Computed values

r2SCAN+rVV10 run on CrS4Zn3 [I222, No. 23] finished: calculated density = 3.99 g cm⁻³, decomposition energy ΔE_d (compound minus competing phases) = 120 meV atom⁻¹, cohesive energy (E_coh) = 3.48 eV per atom
HSEsol run on Au2Cs2S4Sn [Fddd, No. 70] finished: formation energy = -0.8 eV per atom
r2SCAN+U run on MnTiCl5 [C2/m] finished: magnetization M = 0.0 μB/atom
r2SCAN+rVV10 run on ClIPd [P21/c, No. 14] finished: cell volume per atom = 27 Å^3/atom
r2SCAN run on PtZn2Zr [Fm-3m, No. 225] finished: cell volume per atom = 16 Å^3/atom
HSE06 run on B2F2O3Sr [Pmn21, No. 31] finished: cell volume per atom = 11 Å^3/atom
rev-vdW-DF2 run on DyI3 [P63/mcm, No. 193] finished: formation energy = -1.4 eV per atom [measured: DyI3 (R-3): formation enthalpy -607 kJ/mol, or -1.57 eV/atom (298 K)]
r2SCAN+U run on F5Fe2Li [Fddd, No. 70] finished: magnetization M = 0.0 μB/atom
PBE run on NaTaN2 [R-3m] finished: magnetization M = 0.0 μB/atom
r2SCAN+U+rVV10 run on Cl9MnNi2Tl3 [R-3m, No. 166] finished: calculated density = 5.16 g cm⁻³, decomposition energy ΔE_d (compound minus competing phases) = 18 meV atom⁻¹
HSE06 run on LaLuO2F2 [C2/c] finished: formation energy = -4.0 eV per atom
r2SCAN run on CoRh2Zn [Fm-3m, No. 225] finished: calculated density = 10.40 g cm⁻³, cohesive energy (E_coh) = 4.48 eV per atom, D(E_F) = 0.796 per eV per atom
r2SCAN run on O6RaSrTi2 [Cmc21, No. 36] finished: cell volume per atom = 14 Å^3/atom
r2SCAN run on AlB2-type Al2Th finished: cell volume per atom = 23 Å^3/atom [measured: volume 23.13 Å³/atom (diffraction)]
r2SCAN+U run on hexagonal La2O3 [P-3m1] finished: calculated direct band gap = 4.35 eV [measured: La2O3 (C-form, Ia-3): optical gap 5.6 eV (film, onset of strong absorption, UV absorption edge)]
r2SCAN run on F4NaTm [Cmcm, No. 63] finished: formation energy = -4.0 eV per atom
r2SCAN run on BaNb2O6 [P63/mcm, No. 193] finished: magnetization M = 0.0 μB/atom
r2SCAN run on Au2C4CaN4 [P2/m, No. 10] finished: calculated band-gap energy = 1.8 eV
r2SCAN run on CaLaO6V2 [Imm2, No. 44] finished: magnetization M = 0.0 μB/atom
r2SCAN run on Ra2ScNbO6 [Cmm2] finished: calculated band-gap energy = 2.8 eV
r2SCAN+rVV10 run on O6Pd2Zr [P-31m, No. 162] finished: calculated density = 6.58 g cm⁻³, cohesive energy (E_coh) = 5.10 eV per atom
r2SCAN run on Hg4PdRh3Tl2 [I4/mcm, No. 140] finished: bulk modulus K = 100 GPa
HSE06 run on H6Li2O6Pt [P-3, No. 147] finished: calculated direct band gap = 4.64 eV
r2SCAN+rVV10 run on I3V [P63/mcm, No. 193] (remark: the magnetic order is undecided) finished: magnetisation μ_0M = 0.17 T, unsigned degree of spin polarisation at E_F = 100 %, lowest energy among non-FM spin configurations, referenced to FM = 3 meV per magnetic atom [measured: I3V (R-3): saturation moment per atom 0.3 μB (magnetization)]